tetragonal Rb2KInF6 was studied in r²SCAN, where its volume equals 18.7 Å³ per atom. In the lab, it shows a volume of 18.76 Å³/atom (270 K, diffraction).

La6Ag3Zn (P2_1/m) was studied in r²SCAN, where its electrons per atom (filled shells, Zn 3d) equals 9.9 and its band centre from the Fermi level (filled shells, Zn 3d) equals -7.08 eV.